Computed values

Crystal & Space group & System & Functional & Average volume per atom [Å3/atom] & measured \\
\hline
As3Se2S & P-3m1 & under an applied pressure of 15 GPa & PBE+D3(BJ) & 17 & - \\
WNb3 & P4/mmm & (100) plane strained biaxially by +1.6% & PET-OMat-S (machine-learned potential) & 18 & - \\
Ge7Si & Pmm2 & (100) plane strained biaxially by -1.5% & DFT (PBEsol) & 22 & - \\
AgCuAl2 & R3m & - & PET-OMat-S (machine-learned potential) & 16 & - \\
CdHgSSe & P3m1 & (0001) plane strained biaxially by -1% & DFT-LDA & 26 & - \\
GeSi3 & P3m1 & (0001) plane strained biaxially by +1.2% & CHGNet 0.3.0 (machine-learned potential) & 22 & - \\
BiRuO3 & P4mm & - & rev-vdW-DF2 & 13 & - \\
WAlN2 & Pmm2 & - & PET-OMat-S (machine-learned potential) & 10 & - \\
Cs3CuF5 & P4/mbm & - & DFT (r2SCAN) & 22 & - \\
cubic BaFeO3 & - & - & DFT (PBE) & 12 & BaFeO3 (R3m): volume 13.08 Å³/atom (293 K, diffraction) \\
PdNi3Si4 & Pm & +1.2% uniaxial strain along [001] & DFT (PBEsol) & 13 & - \\
NbMoW2S4Se4 & P-6m2 & - & r²SCAN+rVV10 & 20 & - \\
LaYLu2O6 & Pm & uniaxially strained by -1% along [100] & DFT (PBEsol) & 14 & - \\
LaTaO4 & P-4m2 & - & MACE-MPA-0 (machine-learned potential) & 13 & LaTaO4 (Cmc21): volume 13.63 Å³/atom (diffraction) \\
K2CuSb & Cmcm & (001) plane strained biaxially by +2% & DFT (r2SCAN) & 33 & - \\
rock-salt AgBr & Fm-3m & - & DFT (PBE) & 25 & volume 24.04 Å³/atom (diffraction) \\